Simulation summary

DFT (r2SCAN) run on Cd5HgSSe5 (R3) finished: volume = 28.4 Å³ per atom
DFT (PBEsol) run on α′-CoFe finished: density of states within about 0.2 eV of the Fermi level = 0.784 states/eV per atom, mean Fermi velocity = 3.761 10⁵ m/s, spin polarisation near the Fermi level = -60.27 %, largest spin moment on one atom = 2.742 μB; vs experiment: ordered moment = 3 μB (CuZn type, for Fe, ordered state)
hybrid DFT (HSE06) run on HfZr2Se3Te3 (P3m1) (remark: doubtful: it includes the strain energy of another functional's geometry) finished: formation energy = -1.29 eV per atom
PET-OMat-S+D3(BJ) (machine-learned potential) run on alpha-CF4 (C2/c) finished: volume = 13.8 Å³ per atom; vs experiment: volume = 13.28 Å³/atom (diffraction)
HSE12 run on In2Al4P3Sb3 (P3m1) finished: computed smallest direct gap = 0.496 eV
hybrid DFT (HSE06) run on CuCdGe2As4 (I-4), under biaxial strain of -2.4% in the (001) plane finished: computed band gap = 0.00 eV
MN12-SX run on Cs2HgPo2 (C2/m) finished: computed band gap = 1.21 eV
hybrid DFT (HSE06) run on 14H-SiC finished: computed smallest direct gap = 3.934 eV; vs experiment: SiC (3C, F-43m): smallest direct gap = 5.8 eV (X5v-X1c critical point transition, assigned with band calculation, reflectivity)
DFT (PBEsol) run on Ta3WTi2C6 (P-3m1) finished: formation energy = -0.66 eV per atom
r2SCAN+rVV10 run on Zr5Te4 (I4/m) finished: computed band gap = 0.00 eV
mBEEF run on NiAs-type AlAs (P63/mmc), under biaxial strain of +1% in the (0001) plane finished: density of states within about 0.2 eV of the Fermi level = 0.121 states/eV per atom, energy relative to the unstrained cell = 2.192 meV/atom, mean in-plane stress, positive in tension = 2.076 GPa
GFN1-xTB (tight binding) run on In4GaN5 (I4/m) (remark: without LO-TO splitting) finished: highest zone-center phonon = 354 cm⁻¹